First-principles data

HSE06 predicts that zinc-blende aluminium phosphide(110) (thickness t = 9.7 Å) has a computed band-gap energy of 1.66 eV. Experimentally, bulk AlP (F-43m) has a band gap of 2.45 eV (300 K, indirect absorption edge).
r2SCAN predicts that Pd2SiGe(010) [Pmc2_1] (thickness t = 12.3 Å) has a mean nearest-neighbor separation of 2.441 Å, a film thickness measured between the outermost atomic centers of 11.16 Å and a minimum distance between any two atoms of 2.362 Å.
rev-vdW-DF2 gives a nanosheet of GeO (germanium(II) oxide) [P4/nmm] (3 monolayers) an effective mass of electrons of 0.37 m₀.
PBEsol gives the (11-20) surface of In2PSb [R3m] (6.7 Å film) a surface energy γ of 0.54 J/m².
WC gives the (110) surface of NiCu [C2/m] (7.1 Å film) a magnetization M of 0.22 μB/atom.
rVV10 predicts that the (101) surface of stishovite (SiO2) [P42/mnm] (6.8 Å film) has an IP of 7.25 eV. When SiO2 (amorphous) is measured, the ionisation energy is 9.4 eV.
r2SCAN+rVV10 predicts that Ti2CN(10-10) [R-3m] (thickness t = 3.5 Å) has a computed band-gap energy of 0.00 eV.
LDA gives the point defect V_Ti^{0} in Ti3Co3GeSi2 [P31m] (27-atom supercell) a DOS near E_F (about ±0.4 eV) of 0.741 states/eV per atom.
PET-MAD-S 1.6+D3(BJ) (machine-learned potential) gives the point defect Al_Hg (site 1 of 4) in CdHg3Te4 [Pmm2] (on 1 of 12 sublattice sites) a substitution energy E_sub of -0.82 eV.
rev-vdW-DF2 predicts that a nanosheet of SnPtS2Se2 [P2/m] (1-layer) has a computed band-gap energy of 0.69 eV.
revPBE gives MgZnO2(11-20) [P3m1] (thickness t = 8.2 Å) (remark: doubtful: it includes the strain energy of another functional's geometry) a surface energy γ of 1.00 J/m².
vdW-DF-cx predicts that BaSrCuWO6 [I-4] (remark: doubtful: it relaxed to a cell whose proportions differ from the given one's by over 8%) has a DOS near E_F (about ±0.4 eV) of 0.313 states/eV per atom, a largest local magnetic moment (spin contribution) of 0.000 μ_B and an E_mix (ref. Sr2CuWO6 and Ba2CuWO6, both I4/m) of 12.17 meV atom⁻¹.
PBEsol predicts that CoAg [P6_3/mmc] has a unit-cell parameter a of 2.666 Å, a lattice parameter c of 8.920 Å, a theoretical density of 10.09 g cm⁻³, a mean nearest-neighbor separation of 2.666 Å and a minimum distance between any two atoms of 2.666 Å.
MACE-MPA-0 (machine-learned potential) predicts that Ni3RuGeSi [Pmn2_1] has an E_f of -0.38 eV atom⁻¹.
r2SCAN gives a neutral S-on-Ge antisite in a sheet of GeS (32-atom cell) (remark: doubtful) an electron affinity (EA) of 3.50 eV.
MACE-MPA-0 (machine-learned potential) predicts that NiAgCu2(010) [P2_1/m] (thickness t = 7.9 Å) has a surface energy γ of 1.18 J/m².
PBEsol gives TiMoC [P3m1] (remark: doubtful: it includes the strain energy of another functional's geometry) an E_f of -0.50 eV atom⁻¹.
PET-MAD-S 1.6 (machine-learned potential) gives a sheet of BN [Fmm2] (1 layer) (remark: doubtful: it includes the strain energy of another functional's geometry) an E_f of -1.40 eV atom⁻¹.
PBEsol predicts that Pd3IrCo12 [P-6m2] has a magnetization M of 1.34 μB/atom.
HSE06@PBE gives the (10-10) surface of SiGe [R-3m] (3.4 Å film, hydrogen-capped) an IP of 5.68 eV.
PBE predicts that B2 TaMo has a bulk modulus of 230 GPa.
RPBE+D3 gives BiSbSeTe2 [R3m] a bulk modulus of 29 GPa.
PBEsol gives the point defect V_C^{0} in In4CN3 [Pm-3m] (32-atom supercell) a DOS near E_F (about ±0.4 eV) of 0.149 states/eV per atom.
PBE gives the (110) surface of fluorite-type CoSi2 [Fm-3m] (5.7 Å film) a work function Φ of 4.83 eV. In experiments on CoSi2 (Fm-3m), the work function is 4.4 eV (approximate mid-value of reported values).
r2SCAN predicts that the (001) surface of high-temperature clinoenstatite (MgSiO3) [C2/c] (7.4 Å film) has an electron affinity (EA) of 2.35 eV.
PET-MAD-S 1.6 (machine-learned potential) predicts that Te substituting for Br in InBr [Cmcm] (1 in 12) has a substitution energy E_sub of 1.29 eV.
PBEsol predicts that a neutral O interstitial in TiTaNbC3 [Pm] (24-atom cell) has a DOS near E_F (about ±0.4 eV) of 0.307 states/eV per atom.
CHGNet 0.3.0 (machine-learned potential) gives hexagonal close-packed nickel(10-10) (thickness t = 8.6 Å) a surface energy γ of 1.82 J/m². In experiments on Ni (Fm-3m), the mean surface energy is 1.86 J/m² (in ultra high vacuum or helium).
PBEsol gives CuCr2Se4 [I4_1/amd] a DOS near E_F (about ±0.4 eV) of 0.343 states/eV per atom, a spin polarization near the Fermi level of 66.95 % and a largest local magnetic moment (spin contribution) of 2.617 μ_B. Experimentally, CuCr2Se4 (Fd-3m) has an ordered moment of 2.64 μB (for Cr, by polarised neutron diffraction, on a single crystal).
PBE+D3(BJ) gives As2Sb2SeTe5 [Pm] an E_f of -0.07 eV atom⁻¹.
PBEsol predicts that the (10-10) surface of MgS [P63mc] (7.0 Å film) (remark: doubtful: it includes the strain energy of another functional's geometry) has a surface energy γ of 0.62 J/m².
PBEsol predicts that the point defect V_C^{0} (site 1 of 3) in a sheet of PbSi3C3Sn (32-atom supercell) (remark: doubtful) has a DOS near E_F (about ±0.4 eV) of 0.119 states/eV per atom.